Calculated properties

La$_{3}$MnGaSe$_{7}$ (P6$_{3}$), neutral Ga-on-La antisite defect, 24 atoms per supercell
functional: HSE03
remark: not the ground state; doubtful: the moment doesn't fit the electron count, so bands are partly filled on this k-mesh
computed width of the largest electronic gap close to E$_{F}$: 1.064 eV
computed ε(lowest unoccupied) − ε(highest occupied): 0.000 eV
net spin magnetic moment per cell: 8.75 Bohr magnetons
max. atomic spin moment m$_{s}$: 4.252 Bohr magnetons

MgCd$_{5}$S$_{6}$ (R3), Cu substitutional on Cd (site 3 of 3), 1 of 20 replaced
functional: HSE06 hybrid DFT
computed width of the largest electronic gap close to E$_{F}$: 1.288 eV
computed ε(lowest unoccupied) − ε(highest occupied): 1.175 eV
net spin magnetic moment per cell: 1 Bohr magnetons
max. atomic spin moment m$_{s}$: 0.587 Bohr magnetons

InP (indium phosphide), Hf substitutional on In, 1 of 16 replaced
functional: LAK
computed width of the largest electronic gap close to E$_{F}$: 1.834 eV
computed ε(lowest unoccupied) − ε(highest occupied): 0.000 eV
experiment: undoped InP (F-43m): band gap = 1.42 eV (Varshni fit to 0 K)

Mg2Cd2STe3 (C2), Bi substituting for Te (site 2 of 2), 1 in 12
functional: DFT (PBEsol)
remark: doubtful
computed width of the largest electronic gap close to E$_{F}$: 0.661 eV

Li$_{2}$FeBr$_{4}$ (Cmmm), Ga substitutional on Fe, 1 of 4 replaced
functional: r2SCAN+rVV10
remark: doubtful
computed width of the largest electronic gap close to E$_{F}$: 0.773 eV

Zn$_{3}$V$_{2}$O$_{8}$ (zinc orthovanadate) (Cmce), Hg substitutional on Zn (site 2 of 2), 1 of 6 replaced
functional: HSE12
computed width of the largest electronic gap close to E$_{F}$: 4.553 eV
computed ε(lowest unoccupied) − ε(highest occupied): 4.553 eV
experiment: undoped Zn3V2O8 (Cmce): band gap = 2.96 eV (powder, UV-vis absorption edge with integrating sphere)

BiNbO$_{4}$ (bismuth niobate) (P-1), S substitutional on O (site 6 of 8), 1 of 16 replaced
functional: r2SCANh
computed width of the largest electronic gap close to E$_{F}$: 3.322 eV
computed ε(lowest unoccupied) − ε(highest occupied): 3.322 eV
experiment: BiNbO4 (P-1): optical gap = 3.36 eV (at an unstated temperature, by diffuse reflectance, on a polycrystal)

Ag$_{3}$P$_{11}$ (Cm), Cd substitutional on Ag (site 3 of 3), 1 of 6 replaced
functional: HSE06 hybrid DFT
computed width of the largest electronic gap close to E$_{F}$: 1.215 eV
computed ε(lowest unoccupied) − ε(highest occupied): 0.000 eV

Sr$_{3}$GeO$_{5}$ (P-43m)
functional: PBEsol+D3(BJ)
computed width of the largest electronic gap close to E$_{F}$: 2.384 eV
computed ε(lowest unoccupied) − ε(highest occupied): 2.384 eV

BaMgAsH (P4/nmm)
functional: HSE06 hybrid DFT
computed width of the largest electronic gap close to E$_{F}$: 2.016 eV
computed ε(lowest unoccupied) − ε(highest occupied): 2.016 eV

Bi$_{2}$Sb$_{2}$STe$_{5}$ (Cm), I substitutional on Te (site 5 of 5), 1 of 15 replaced
functional: HLE17
computed width of the largest electronic gap close to E$_{F}$: 0.696 eV
computed ε(lowest unoccupied) − ε(highest occupied): 0.000 eV

Mg$_{3}$Cd$_{3}$S$_{2}$Se$_{4}$ (P3m1), As substitutional on S (next to 4 Mg), 1 of 8 replaced
functional: DFT (PBEsol)
computed width of the largest electronic gap close to E$_{F}$: 0.836 eV
computed ε(lowest unoccupied) − ε(highest occupied): 0.000 eV